{"compound": "MgGeSi₂N₄", "space_group": "I4̄", "method": "DFT (LDA)", "ρ_calc [g/cm³]": 3.888, "average nearest-neighbor distance [angstrom]": 1.858, "lattice parameter a [angstrom]": 4.789, "unit-cell parameter c [angstrom]": 7.789, "average Si-site bond length (4 nearest neighbors) [angstrom]": 1.742}
{"compound": "TiZrC₂", "space_group": "P6₃mc", "method": "DFT (LDA)", "ρ_calc [g/cm³]": 4.933, "average nearest-neighbor distance [angstrom]": 2.020, "lattice parameter a [angstrom]": 3.601, "unit-cell parameter c [angstrom]": 9.781, "average Zr-site bond length (4 nearest neighbors) [angstrom]": 2.165}
{"compound": "MgZnO₂", "space_group": "Cm", "system": "Cm ordering", "method": "DFT-PBE", "ρ_calc [g/cm³]": 4.117, "average nearest-neighbor distance [angstrom]": 1.988}
{"compound": "Pd₄InGa", "space_group": "P6̄m2", "method": "DFT (LDA)", "ρ_calc [g/cm³]": 11.30, "average nearest-neighbor distance [angstrom]": 2.572, "lattice parameter a [angstrom]": 4.352, "unit-cell parameter c [angstrom]": 5.465, "average Pd-site bond length (first coordination sphere) [angstrom]": 2.798}
{"compound": "VMoSi₄", "space_group": "C2/m", "method": "DFT-r2SCAN", "ρ_calc [g/cm³]": 5.523, "average nearest-neighbor distance [angstrom]": 2.561, "lattice parameter a [angstrom]": 8.407, "unit-cell parameter b [angstrom]": 3.168, "unit-cell parameter c [angstrom]": 6.315, "∠(a, c) of the conventional cell [degrees]": 112.0}
{"compound": "SiPb", "space_group": "Fm3̄m", "method": "DFT-PBE", "ρ_calc [g/cm³]": 7.756, "average nearest-neighbor distance [angstrom]": 2.931, "lattice parameter a [angstrom]": 5.863, "average Pb-site bond length (6 nearest neighbors) [angstrom]": 2.931}
{"compound": "PbCaHf₂O₆", "space_group": "I4̄2m", "method": "DFT-r2SCAN", "ρ_calc [g/cm³]": 8.749, "average nearest-neighbor distance [angstrom]": 2.165, "lattice parameter a [angstrom]": 5.673, "unit-cell parameter c [angstrom]": 8.259, "average Pb-site bond length (8 nearest neighbors) [angstrom]": 2.744}
{"compound": "SrMnOTe", "space_group": "Cmcm", "method": "DFT-PBEsol", "ρ_calc [g/cm³]": 5.311, "average nearest-neighbor distance [angstrom]": 2.289, "lattice parameter a [angstrom]": 4.433, "unit-cell parameter b [angstrom]": 19.62, "unit-cell parameter c [angstrom]": 4.115, "average Mn-site bond length (3 nearest neighbors) [angstrom]": 2.014}
{"compound": "niobium disulfide (NbS₂)", "space_group": "P3̄m1", "method": "PBE+D3(BJ)", "ρ_calc [g/cm³]": 4.783, "average nearest-neighbor distance [angstrom]": 2.467, "lattice parameter a [angstrom]": 3.317, "unit-cell parameter c [angstrom]": 5.722, "average Nb-site bond length (6 nearest neighbors) [angstrom]": 2.467, "expt.": "NbS2 (P-3m1): a = 3.42, c = 5.938 Å (film, 293 K, synchrotron powder XRD); NbS2 (phase not stated): density = 4.4 g/cm³"}
{"compound": "Ta₂F", "space_group": "Fmmm", "method": "DFT-r2SCAN", "ρ_calc [g/cm³]": 13.22, "average nearest-neighbor distance [angstrom]": 2.072, "lattice parameter a [angstrom]": 3.360, "unit-cell parameter b [angstrom]": 4.325, "unit-cell parameter c [angstrom]": 13.17, "average F-site bond length (12 nearest neighbors) [angstrom]": 2.963}
{"compound": "InAl₂As₃", "space_group": "P3m1", "method": "rVV10", "ρ_calc [g/cm³]": 4.676, "average nearest-neighbor distance [angstrom]": 2.698, "lattice parameter a [angstrom]": 3.885, "unit-cell parameter c [angstrom]": 10.70, "average As-site bond length (first coordination sphere) [angstrom]": 3.248}
{"compound": "W₂Mn₂CS", "space_group": "Pmn2₁", "method": "DFT-PBE", "remark": "doubtful", "ρ_calc [g/cm³]": 12.40, "average nearest-neighbor distance [angstrom]": 2.126, "lattice parameter a [angstrom]": 2.897, "unit-cell parameter b [angstrom]": 6.687, "unit-cell parameter c [angstrom]": 7.212, "average Mn-site bond length (2 nearest neighbors) [angstrom]": 2.095}